First-principles data

ReAg₂Cl₆ (space group R3̄), two-dimensional crystal, thickness 1 layer | HSE06@PBE | largest spin moment on one atom 2.177 μB
InBP₂ (space group R3m) | DFT-PBEsol | density of states within about 0.4 eV of the Fermi level 0.115 states/eV per atom
W₂GeSi (space group P6̄m2), (112̄0) surface plane, 7.8 Å thick | DFT-PBEsol | surface energy 2.52 J/m²
WMoIrCo4Cu (space group Pm) | DFT-r2SCAN | density of states within about 0.4 eV of the Fermi level 0.858 states/eV per atom | energy of mixing from WMoIrCo5 and WMoIrCu5 in the Amm2 structure 62.03 meV/atom
InSe (space group R3m), two-dimensional crystal, thickness 1 layer | optB88-vdW | mean electron mass 0.18 electron masses
AuCd (space group P-6m2), (11-20) surface, 6.1 Å film | DFT-PBEsol | work function 4.21 eV
1T-HfS₂ (space group P3̄m1), two-dimensional crystal, 3-layer | PBE0@PBE | electron affinity 4.46 eV
wurtzite BP, (101̄0) surface plane, 8.3 Å thick | RPBE (remark: doubtful: it includes the strain energy of another functional's geometry) | surface energy 1.46 J/m²
Bi2RuFeO6 (space group R3), Ge substituting for Bi (site 2 of 2), 1 in 6 | DFT-PBE (remark: not the ground state; doubtful) | density of states within about 0.4 eV of the Fermi level 0.653 states/eV per atom | spin polarisation near the Fermi level 5.16 % | net spin moment of the cell 10.64 μB | largest spin moment on one atom 3.446 μB
NbS₂Cl₂ (space group C2/m), two-dimensional crystal, thickness 1 layer | DFT-r2SCAN | electron affinity 4.00 eV
wurtzite ZnS (space group P63mc), (11-20) surface, 3.8 Å film | DFT-PBEsol | ionization potential 6.31 eV [lab value: ZnS (phase not stated): ionisation energy 7.5 eV]
TaNbC₂ (space group P4/mmm), (110) surface plane, 4.4 Å thick | DFT-PBEsol | density of states within about 0.2 eV of the Fermi level 0.393 states/eV per atom
NaAgPdH₄ (space group I4̄m2) | DFT-r2SCAN | energy of formation -0.06 eV per atom
ScAlO₃ (space group R3c) | DFT-PBEsol | lattice constant a 5.073 Å | lattice constant c 13.20 Å
MnFePtNi (space group P4mm) | MACE-MPA-0 (machine-learned potential) | shear modulus (Hill average) 80.74 GPa | Young's modulus (Hill average) 210.4 GPa | elastic constant C11 274.2 GPa | elastic constant C12 75.21 GPa | elastic constant C13 165.8 GPa | elastic constant C33 277.7 GPa
2H-WS₂, Sb dopant on a S site, 1-in-16 doping, with +2.4% equibiaxial strain parallel to (0001) | PBE+D3(BJ) | lattice constant a 3.229 Å | lattice constant c 12.22 Å | mean distance from the doped site to its 3 nearest neighbours 2.756 Å | change in volume per atom 1.387 %
white tin (Sn) | DFT-PBE | volume 28.4 Å³ per atom [lab value: volume 27.06 Å³/atom (298 K, diffraction)]
C14 ScMn2 (space group P63/mmc) | RPBE (remark: doubtful: it includes the strain energy of another functional's geometry) | energy of formation -0.06 eV per atom
InAlN2 (space group Pna21) | DFT-PBE | volume 13.2 Å³ per atom
Ni₆TlAlN₂ (space group P4/mmm) | DFT-PBE | energy of formation -0.06 eV per atom
SnGeSSe (space group Pmc2₁), two-dimensional crystal, thickness 1 layer | HSE06@PBE (remark: doubtful) | ionization potential 5.21 eV
SrPd₃Pt₂ (space group Cmmm) | MACE-MPA-0 (machine-learned potential) | energy of formation -0.47 eV per atom
HfZrN₂ (space group P6̄m2), neutral Hf vacancy, 36-atom cell, chemical potentials of the pure elements | DFT-PBEsol (remark: doubtful: it includes the strain energy of another functional's geometry) | defect formation energy 4.56 eV
Bi₂Sb₂Te₅Se (space group Cm) | DFT-PBE (remark: doubtful) | hole mass (harmonic mean over directions) 0.312 m_e